Calculated properties

Compound  Space group  System  Functional  Remark  Result  experiment
AgIn6Au5Sn3  P1  bismuth-on-indium substitution (BiIn) (site 1 of 6), 1 in 12  PBEsol  -  density of states within about 0.4 eV of the Fermi level 0.354 states/eV per atom  -
KAuO2  Cmcm  (100) facet, 8.7 Å film  WC  doubtful: it includes the strain energy of another functional's geometry  surface energy 0.23 J/m2  -
CuAlSeTe  Cc  -  r2SCAN  -  mean distance from Te to its 4 nearest neighbours 2.596 Å  -
InAl3B4As8  Cm  neutral aluminum on the arsenic site (AlAs) (site 1 of 8), 48-atom cell, from the pure elements  PBEsol  -  defect formation energy 1.96 eV  -
Mg2Rh2Si  P4/mbm  neutral rhodium monovacancy (VRh), 40-atom cell  optB88-vdW  -  density of states within about 0.4 eV of the Fermi level 0.392 states/eV per atom  -
NbV5W4  P4/mmm  (101) facet, 12.0 Å film  PBEsol  -  work function 4.04 eV  -
PtCo3Al4  Im-3m  -  PBEsol  -  reflectance at 589 nm 40.01 %; refractive index at 589 nm 2.582; extinction coefficient at 589 nm 2.094; refractive index at 193 nm 2.328; extinction coefficient at 193 nm 2.307  -
In2AlBSb4  P1  neutral indium monovacancy (VIn) (site 1 of 2), 32-atom cell, from the pure elements  r2SCAN+SOC  doubtful: it includes the strain energy of another functional's geometry  defect formation energy 1.50 eV  -
BaMgS2  Pnma  -  PBEsol  -  bulk modulus 32 GPa  -
AgCd2GaSe4  I-42m  (100) facet, 6.0 Å film  HSE06  -  calculated smallest direct gap 2.125 eV  bulk AgCd2GaSe4 (Pmn21): band gap = 1.7 eV (293 K, optical absorption edge)
Au4In3Sn3  P3m1  platinum-on-gold substitution (PtAu) (site 4 of 4), 25% Pt  r2SCAN  -  density of states within about 0.4 eV of the Fermi level 0.331 states/eV per atom  -
Y2HfO5  Cmcm  (001) facet, 5.4 Å film  PET-OMAD-S (machine-learned potential)  -  surface energy 1.45 J/m2  -